RhPtCu6 in P-6m2
functional: MACE-MPA-0 (machine-learned potential)
enthalpy of formation: -0.04 eV/atom

BaSrHf2O6 in Fm-3m
functional: GGA-PBEsol
enthalpy of formation: -3.44 eV/atom

Li2AgSbBr6 in Fm-3m
functional: GGA-PBEsol
enthalpy of formation: -0.79 eV/atom

Nb2VN3 in Immm
functional: revPBE
remark: doubtful: it includes the strain energy of another functional's geometry
enthalpy of formation: -1.00 eV/atom

MnNiTe2 in P-3m1
functional: r²SCAN
remark: doubtful: it includes the strain energy of another functional's geometry
enthalpy of formation: -0.26 eV/atom

TiReS3Te in P3m1
functional: GGA-PBE
remark: doubtful: it includes the strain energy of another functional's geometry
enthalpy of formation: -0.54 eV/atom

KRbInCuCl6 in F-43m
functional: PET-OMat-S (machine-learned potential)
enthalpy of formation: -1.48 eV/atom

Sn3PtS8 in R-3m
functional: r²SCAN
remark: doubtful: it includes the strain energy of another functional's geometry
enthalpy of formation: -0.52 eV/atom

Y3GaN4 in P3m1
functional: PET-MAD-S 1.6 (machine-learned potential)
remark: doubtful: it relaxed to a cell whose proportions differ from the given one's by over 8%
enthalpy of formation: -1.40 eV/atom

AgBSn in P63/mmc
functional: PET-OMAD-S (machine-learned potential)
enthalpy of formation: 0.80 eV/atom

Li2Si2O5 in Ccc2
functional: GGA-PBE
enthalpy of formation: -2.65 eV/atom
measured: formation enthalpy = -2560 kJ/mol (powder, 298.15 K, hydrofluoric acid solution calorimetry)

ScY3O6 in R3
functional: GGA-PBEsol
enthalpy of formation: -3.64 eV/atom

Ti2NCl in P-6m2
functional: PET-OMAD-S (machine-learned potential)
enthalpy of formation: -1.28 eV/atom

CoNi3Si4 in R3
functional: AM05
remark: doubtful: it includes the strain energy of another functional's geometry
enthalpy of formation: -0.63 eV/atom

Si5GeP8 in Cc
functional: DFT-LDA
enthalpy of formation: 0.01 eV/atom

tungsten sulfoselenide in P-6m2
functional: rev-vdW-DF2
enthalpy of formation: -0.76 eV/atom

ScTi6W in P-6m2
functional: GGA-PBEsol
enthalpy of formation: 0.11 eV/atom

W2O3S3 in Cmmm
functional: GGA-PBE
remark: doubtful: it includes the strain energy of another functional's geometry
enthalpy of formation: -1.05 eV/atom

WMo3S12, isolated sheet
functional: GGA-PBEsol
enthalpy of formation: -0.17 eV/atom

Pb2HfSnO6 in P4mm
functional: r²SCAN
remark: doubtful: it includes the strain energy of another functional's geometry
enthalpy of formation: -2.28 eV/atom

RuNiAg2 in P4/mmm
functional: PET-OMat-S (machine-learned potential)
enthalpy of formation: 0.48 eV/atom

NbTiSe2Te2 in P3m1
functional: PET-OMat-S (machine-learned potential)
remark: doubtful: it includes the strain energy of another functional's geometry
enthalpy of formation: -0.72 eV/atom

Ru2Hg2O7 pyrochlore
functional: MACE-MPA-0 (machine-learned potential)
enthalpy of formation: -0.86 eV/atom

Au2BrI in Amm2
functional: PBE+D3(BJ)
enthalpy of formation: -0.12 eV/atom

Be3CdS2Se2 in R3m
functional: PET-OMat-S (machine-learned potential)
enthalpy of formation: -0.75 eV/atom

NbTi3Si2Ge2 in Pmmm
functional: GGA-PBE
enthalpy of formation: -0.44 eV/atom

Al3P2As in Imm2
functional: GGA-PBE
enthalpy of formation: -0.60 eV/atom

Ni2CuIn3 in Cmmm
functional: GGA-PBEsol
enthalpy of formation: -0.18 eV/atom

LiGaF4 in R-3m
functional: GGA-PBE
enthalpy of formation: -2.53 eV/atom

PbSnI6 in R3
functional: PET-OMat-S+D3(BJ) (machine-learned potential)
enthalpy of formation: -0.76 eV/atom

SnSi4Ge5 in Cm
functional: GGA-PBEsol
enthalpy of formation: 0.04 eV/atom

MoTaTe4 in P-6m2
functional: TPSS
remark: doubtful: it includes the strain energy of another functional's geometry
enthalpy of formation: -0.28 eV/atom